Computed values

Within DFT-PBE, KScZr2O6 (space group I-42m) is found to have a calculated lowest direct bandgap of 3.210 eV.

A sheet of WMoTe4 (-0.8% biaxial strain in its plane) was studied in RPBE, where its calculated lowest direct bandgap equals 1.108 eV.

pyrochlore cadmium pyroantimonate was studied in DFT-PBEsol (remark: doubtful), where its calculated lowest direct bandgap equals 0.689 eV.

Within GW (G0W0@PBE), tetragonal scandium tantalate (space group I-4m2) is found to have a calculated lowest direct bandgap of 4.545 eV.

Within DFT-r2SCAN, trigonal C₅Si (space group P3m1) is found to have a calculated lowest direct bandgap of 3.664 eV.

zinc-blende InP (space group F-43m) was studied in WC, where its calculated lowest direct bandgap equals 0.543 eV. As measured, it has a band gap of 1.35 eV (300 K).

Within PBE+D3(BJ), MgSnO2 (space group P4mm) (at 1 GPa) is found to have a calculated lowest direct bandgap of 1.839 eV.

Within DFT-PBEsol, orthorhombic CdPbSSe (space group Pmm2) (using the PbZnSSe cell parameters) is found to have a calculated lowest direct bandgap of 1.171 eV.

Within HSE06@PBE, tetragonal ordered Mg₀.₅Cd₀.₂₅Zn₀.₂₅S (space group I-42m) (-2.4% biaxial strain parallel to (001)) is found to have a calculated lowest direct bandgap of 3.302 eV.

Within HSE06@PBE, trigonal ordered Sn₀.₁₂₅Si₀.₈₇₅C (space group P3m1) is found to have a calculated lowest direct bandgap of 3.572 eV.

rhombohedral AsAuBiBr (space group R3m) was studied in HSE06@PBE, where its calculated lowest direct bandgap equals 1.506 eV.

orthorhombic ordered Ge₀.₅Si₀.₅O₂ (space group Ima2) (using the SnSiO₄ cell parameters) was studied in HSE06@PBE, where its calculated lowest direct bandgap equals 4.681 eV.

MgZn5O6 (space group R3) (-1% biaxial strain in the (0001) plane) was studied in HSE06@PBE, where its calculated lowest direct bandgap equals 2.857 eV.

trigonal Ge₂Sc₂Se₅ (space group P-3m1) was studied in rev-vdW-DF2, where its calculated lowest direct bandgap equals 0.809 eV.

monoclinic ordered InSe₀.₂₅S₀.₇₅ (space group Pm) was studied in HSE06@PBE, where its calculated lowest direct bandgap equals 2.099 eV.

cubic strontium selenate (space group F-43m) (using the BaSeO₄ cell parameters) was studied in DFT-r2SCAN, where its calculated lowest direct bandgap equals 3.522 eV.

SnSiO4 (space group Cmmm) (-1% biaxial strain in the (001) plane) was studied in DFT-HSE06, where its calculated lowest direct bandgap equals 4.202 eV.

LaScO3 (space group P3m1) was studied in revTPSS, where its calculated lowest direct bandgap equals 3.921 eV. When LaScO3 (Pnma) is measured, the band gap is 6.0 eV (onset of optical conductivity).

Within HSE06@PBE, tetragonal ordered Al₀.₆₂₅Ga₀.₃₇₅N (space group P-4) is found to have a calculated lowest direct bandgap of 4.317 eV.

monoclinic lanthanum disilicate (space group P2₁/m) (+1% biaxial strain parallel to (001)) was studied in DFT-HSE06, where its calculated lowest direct bandgap equals 6.668 eV.

hexagonal S₂ScTl (space group P6₃/mmc) was studied in DFT-HSE06, where its calculated lowest direct bandgap equals 2.564 eV.

Within DFT-PBE, wurtzite CdS (space group P63mc) (+6.75% shear strain between [11-20] and [0001]) is found to have a calculated lowest direct bandgap of 1.006 eV. Experimentally, unstrained CdS (wurtzite, P63mc) has a band gap of 2.42 eV (at Γ).

Within PBE+D3(BJ), beta-AlGaO₃ is found to have a calculated lowest direct bandgap of 3.632 eV. When AlGaO3 (alloy, R-3c) is measured, the band gap is 6.45 eV (film, XPS energy-loss onset).

Within HSE06@PBE, trigonal Ge₂SbTe₅Y (space group P3m1) (+0.8% axial strain in the [0001] direction) is found to have a calculated lowest direct bandgap of 0.844 eV.